Computed values

- SiO2 [P6222], biaxial ε∥ = -3%, (10-10) plane: PBEsol cell volume per atom 13 A^3/atom; vs expt.: unstrained SiO2 (P6222): volume 13.23 Å³/atom (diffraction)
- ordered In0.5Al0.5N [P3m1], biaxial ε∥ = -1%, (0001) plane: PET-OMat-S (machine-learned potential) (remark: without LO-TO splitting) highest-frequency Γ mode without LO–TO splitting 703 cm-1
- In2O [Pn-3m], pressure: 2 GPa: LDA cell volume per atom 20 A^3/atom
- TiTaGe2 [Pmm2], on the lattice of TiTaSi2: PBEsol avg. NN distance rNN 2.579 Å, average Ge-site bond length (12 nearest neighbors) 2.788 Å
- LuFe2B2 [I4/mmm]: r2SCAN+rVV10 magnetization M 0.6 μB/atom
- Sr2AlTaO6 [P4/mmm]: HSE06@PBE calculated Eg (direct) 3.593 eV
- ordered Ge0.5Si0.5SSe [P1], ordered P1 structure with 67% unlike-atom pairs: HSE06+D3(BJ) calculated energy gap 2.9 eV
- Ga4Al4P7As [P3m1], -1% uniaxial strain along [0001]: PBE0@PBE calculated Eg (direct) 2.679 eV
- NbOBrI, atomically thin sheet, under an in-plane biaxial strain of +3%: HSE06@PBE calculated Eg (direct) 2.112 eV
- GaBi [R-3m]: PBE mass density 8.592 g/cc, avg. NN distance rNN 3.257 Å, unit cell dimension a 3.484 Å, c lattice constant 15.37 Å, minimum Bi–neighbor distance d_min 3.257 Å
- CrVS4 [P-6m2], biaxial ε∥ = -1.5%, (0001) plane: PBE+D3(BJ) unit cell dimension a 3.027 Å, c lattice constant 11.76 Å, mass density 4.113 g/cc, avg. NN distance rNN 2.298 Å, shortest bond length from V to its first coordination sphere 2.316 Å, distance from vanadium to the furthest atom in its first coordination sphere 2.316 Å
- MoRu [P4/mmm], constrained to the NbRu lattice: PBEsol average DOS within approximately ±0.2 eV of the Fermi level 1.628 states/eV per atom, mean Fermi velocity ⟨vF⟩ 3.914 10⁵ m/s
- NbWReS6, atomically thin sheet, under an in-plane biaxial strain of +1.2%: PBE conduction-band effective mass 1.17 m_e
- MoCrB4 [P6/mmm], [1-100] axis strained uniaxially by +1.5%: PBE unit cell dimension a 3.054 Å, c lattice constant 6.271 Å, mass density 6.322 g/cc, avg. NN distance rNN 1.950 Å, shortest bond length from Cr to its first coordination sphere 2.291 Å, distance from chromium to the furthest atom in its first coordination sphere 2.310 Å
- HfZr5N6 [P-6m2], +2.4% biaxial strain in the (10-10) plane: r2SCAN cell volume per atom 12 A^3/atom
- ordered In0.2Al0.8Sb [R3m], pressure: 2 GPa: r2SCAN+rVV10 cell volume per atom 29 A^3/atom
- HfSSe, sheet, +0.5% biaxial strain in its plane: PBEsol E_strain 0.477 meV per atom, avg. in-plane σ2D (tension > 0) 0.458 N/m
- PbSi4Ge5 [I-4m2]: SevenNet-0 (machine-learned potential) ΔHf 0.1 eV/atom
- GaAl2As3 [P3m1], biaxial ε∥ = -2.4%, (0001) plane: PET-MAD-S 1.6+D3(BJ) (machine-learned potential) (remark: without LO-TO splitting) highest-frequency Γ mode without LO–TO splitting 395 cm-1
- Pd3Co3Si2 [Pmmm]: SevenNet-l3i5 (machine-learned potential) cell volume per atom 13 A^3/atom
- Hf2Ag [I4/mmm]: r2SCAN average DOS within approximately ±0.2 eV of the Fermi level 0.355 states/eV per atom, mean Fermi velocity ⟨vF⟩ 5.061 10⁵ m/s
- KAgAlF5 [Pmmm], +1.12% shear deformation between [001] and [100]: r2SCANh calculated Eg (direct) 4.892 eV
- PtS2, atomically thin sheet: HSE06 calculated energy gap 2.6 eV
- Ga3AlO6 [R3], +3% biaxial strain in the (0001) plane, other dimensions held: GFN1-xTB (tight binding) E_strain 19.28 meV per atom, avg. in-plane stress (+ = tension) 9.331 GPa
- IrCoNi2Si4 [Pm]: PBE average DOS within approximately ±0.2 eV of the Fermi level 0.345 states/eV per atom
- α-Ge: PBEsol cell volume per atom 23 A^3/atom; vs expt.: volume 22.64 Å³/atom (298 K, diffraction)
- Si4CGe3 [Amm2], [010] axis strained uniaxially by +1.6%: PBE+D3(BJ) E_strain 2.442 meV per atom, σ (uniaxial, tension positive) 2.556 GPa
- face-centered cubic Co: r2SCAN incompressibility 214 GPa; vs expt.: bulk modulus 187 GPa (fcc)
- GeSb2STe3, atomically thin sheet: GLLB-SC conduction-band effective mass 0.13 m_e
- Sc2In3Al3N8 [Cmm2]: LDA ΔHf -1.3 eV/atom
- Zr2Si3C4Ge [P3m1]: PBE (remark: doubtful: it includes the strain energy of another functional's geometry) ΔHf -0.1 eV/atom
- InAlO3 [R32], -2% biaxial strain in the (10-10) plane: LDA calculated Eg (direct) 2.810 eV